First-principles data

CeAuO (P4/nmm) by HSE06 => max. abs. magnetic moment per Ce atom (within atomic spheres) 0.90 Bohr magnetons
Ti2S (Pnma) by r²SCAN => mean atomic volume 14 A^3/atom; vs measured: Ti2S (Pnnm): volume 14.72 Å³/atom (diffraction)
CuNbF6 (Fm-3m) by r²SCAN => electron band mass 11.00 m0
RbNiCr2O8 (P-3) by r²SCAN+U => VB effective density of states at 300 K 2.4e+20 per cm³, valence-band separation E_v1 − E_v2 within the VBM spin channel 0.28 eV, separation of the valence-band edges of the two spin channels 0.30 eV